First-principles data

Crystal  Space group  System  Theory  Mean atomic volume [A^3/atom]  measured
ZnInAsSe  R3m  -  LAK  27.1  -
AgCuO2  Pmna  -  GGA-PBEsol  12.3  AgCuO2 (R-3m): volume = 12.39 Å³/atom (diffraction)
BaCa2Si6  R-3  -  r²SCAN  23.0  -
Al3In2NAs4  Imm2  -  MACE-MPA-0 (machine-learned potential)  22.4  -
SrVNO2  Ima2  -  mBEEF  12.3  -
Cs2PdClBr3  Amm2  -  SevenNet-0 (machine-learned potential)  43.4  -
CsCaP  P4/nmm  (001) in-plane biaxial strain of -1%  GGA-PBEsol  33.0  -
TaRh2B4  Immm  -  optB88-vdW  9.7  -